Calculated properties

Ag-Zn-Sn compound Ag$_6$ZnSn$_2$ [No. 71], neutral $\mathrm{Zn_{Ag}}$ defect (11-fold site), cell size N$_{atoms}$ = 27 by rMS-RPBEl → near-Fermi-level density of states (DOS, window half-width ≈ 0.4 eV) 0.311 states/eV per atom
Ca$_3$Ir$_2$Si$_4$ (calcium iridium silicide) [No. 12], $\mathrm{Na_{Ca}}$ defect (8-fold site), 1/9 substitution by PET-OMAD-S (machine-learned potential) → ΔE$_{sub}$ 1.44 eV
Pt-Al compound Pt$_2$Al$_3$ [No. 164], $\mathrm{In_{Al}}$ defect (6-fold site), 1/27 substitution by SCAN → near-Fermi-level density of states (DOS, window half-width ≈ 0.4 eV) 0.183 states/eV per atom
HfV$_2$B$_6$ (hafnium vanadium boride) [No. 191] by DFT-r2SCAN → ΔH$_f$ -0.80 eV atom⁻¹
Mg3La4Ge [P4/mmm], (110) surface, 8.3 Å film by DFT-HSE06 → calculated band gap E$_g$ 0.00 eV
Nb$_6$CuAs$_2$ (niobium copper arsenide) [No. 189] by DFT-PBEsol → mean atomic volume 16.4 Å³/atom
CaPb$_2$Te$_3$ (calcium lead telluride) [No. 71] by DFT-r2SCAN → ΔH$_f$ -0.97 eV atom⁻¹
KAgRuF$_6$ (potassium silver ruthenium fluoride) [No. 149], neutral $\mathrm{K_{i}}$ defect, cell size N$_{atoms}$ = 27 by DFT-r2SCAN → largest displacement of a host atom 0.744 Å
In$_4$SeS$_7$ [No. 8] by HSE06+D3(BJ) → calculated band gap E$_g$ 1.38 eV
LiSrP (lithium strontium phosphide) [No. 194], (11$\bar{2}$0) slab, 8.7 Å thick film by DFT-HSE06 → calculated band gap E$_g$ 1.54 eV
InGaN$_2$ (indium gallium nitride) [No. 9], neutral $\mathrm{Va_{Ga}}$ defect (site 2 of 2), 32-atom supercell, referenced to the pure elements by DFT-PBEsol → formation energy 7.52 eV
InGa4AsSb4 [Imm2], (100) surface, 8.7 Å film by DFT (LDA) (remark: doubtful: it includes the strain energy of another functional's geometry) → specific surface energy 0.66 J m-2
Nb$_5$Te (niobium telluride) [No. 65], (010) slab, 6.9 Å thick film by DFT-r2SCAN → average nearest-neighbor distance 2.841 Å, film thickness measured between the outermost atomic centers 4.655 Å, minimum atomic pair distance r$_{min}$ 2.789 Å
W-Mo-Al compound W$_2$MoAl$_8$ [No. 12], $\mathrm{In_{Al}}$ defect (next to 7 Al and 5 W), 1/24 substitution by r2SCAN+SOC (remark: doubtful: it includes the strain energy of another functional's geometry) → ΔE$_{sub}$ 1.31 eV
Ag-Cu compound Ag$_5$Cu$_3$ [No. 25], $\mathrm{In_{Ag}}$ defect (next to 7 Ag and 6 Cu), 1/20 substitution by DFT-r2SCAN → ΔE$_{sub}$ -0.25 eV
hexagonal GeSb4Te7 [P-3m1], Si substituting for Sb (site 1 of 2), 1 in 16 by r2SCAN+SOC (remark: doubtful: it includes the strain energy of another functional's geometry) → ΔE$_{sub}$ 0.84 eV
L12 CrPd$_3$ [No. 221], neutral $\mathrm{O_{i}}$ defect, cell size N$_{atoms}$ = 32 by DFT-PBEsol → near-Fermi-level density of states (DOS, window half-width ≈ 0.4 eV) 1.131 states/eV per atom, net magnetic moment of the simulation cell (spin only) 0.012 μB, maximum site-projected spin moment 2.962 μB
TaWCN [No. 187], neutral $\mathrm{Va_{Ta}}$ defect, cell size N$_{atoms}$ = 32 by DFT (LDA) → near-Fermi-level density of states (DOS, window half-width ≈ 0.4 eV) 0.242 states/eV per atom
YbMnSb$_2$ (ytterbium manganese antimonide) [No. 129] by DFT (LDA) → maximum site-projected spin moment 2.854 μB [observed: YbMnSb2 (orthorhombic Pnma): ordered moment 3.17 μB (single crystal, for Mn, single-crystal neutron diffraction)]
zinc-blende BP [F-43m] by DFT-PBEsol → calculated maximum gap around the Fermi energy 1.116 eV, calculated energy gap between occupied and unoccupied states 1.116 eV [observed: band gap 2.0 eV (zinc blende)]
Ba-Mg-Ag compound Ba$_2$MgAg$_7$ [No. 115], neutral $\mathrm{Mg_{Ba}}$ defect, cell size N$_{atoms}$ = 30 by DFT-r2SCAN → mean radial displacement of the defect's first coordination shell (positive outward) -0.039 Å, largest displacement of a host atom 0.293 Å
Au-Zn compound Au$_4$Zn [No. 166], (10$\bar{1}$1) slab, 7.5 Å thick film by HISS (remark: doubtful: it includes the strain energy of another functional's geometry) → specific surface energy 0.94 J m-2
AlB$_7$Sb$_8$ [No. 44] by PET-OMat-S (machine-learned potential) → ΔH$_f$ 0.51 eV atom⁻¹
Ni17Si [C2/m], middle pair by DFT-r2SCAN → near-Fermi-level density of states (DOS, window half-width ≈ 0.4 eV) 1.296 states/eV per atom, spin polarisation of the electronic states near the Fermi level -70.95 %, net magnetic moment of the simulation cell (spin only) 20.02 μB, maximum site-projected spin moment 0.708 μB
Ba$_3$V$_2$O$_8$ (barium vanadium oxide) [No. 166], $\mathrm{Cr_{V}}$ defect, 1/4 substitution by DD-PBE0 → net magnetic moment of the simulation cell (spin only) 1 μB, maximum site-projected spin moment 1.079 μB
NbVGe2Sb2 [P4mm], neutral Sb-on-V antisite, 24-atom cell, from the pure elements by rev-vdW-DF2 (remark: doubtful: it includes the strain energy of another functional's geometry) → formation energy 4.70 eV
Rh-Cu-Al compound RhCu$_3$Al$_6$ [No. 156], $\mathrm{In_{Al}}$ defect (site 1 of 6), 1/18 substitution by DFT-HSE06 → near-Fermi-level density of states (DOS, window half-width ≈ 0.4 eV) 0.158 states/eV per atom
Sn$_2$S$_3$Se [No. 5] by DFT-r2SCAN → unit-cell edge length a 11.61 Å, b 5.913 Å, unit cell dimension c 6.003 Å
LaCoO3 [Pnma], (001) surface, 10.8 Å film by DFT-HSE06 (remark: doubtful) → calculated band gap E$_g$ 0.69 eV [observed: bulk LaCoO3 (rhombohedral distorted perovskite, R-3c): band gap 0.6 eV]
Cu$_2$HfSe$_3$ (copper hafnium selenide) [No. 11] by optB88-vdW → average electron effective mass 0.58 m0
Pt-Au-Sn compound Pt$_2$AuSn$_4$ [No. 166] by PET-OMat-S (machine-learned potential) → Hill shear modulus 23.81 GPa, polycrystalline Young's modulus (Hill) 65.68 GPa, elastic stiffness constant C$_{11}$ 116.1 GPa, elastic stiffness constant C$_{12}$ 75.51 GPa, elastic stiffness constant C$_{13}$ 68.15 GPa, elastic stiffness constant C$_{33}$ 167.1 GPa
BaIn4Bi2 [P42/mnm], (100) surface, 9.1 Å film by DFT-r2SCAN → average nearest-neighbor distance 3.167 Å, film thickness measured between the outermost atomic centers 8.818 Å, minimum atomic pair distance r$_{min}$ 2.922 Å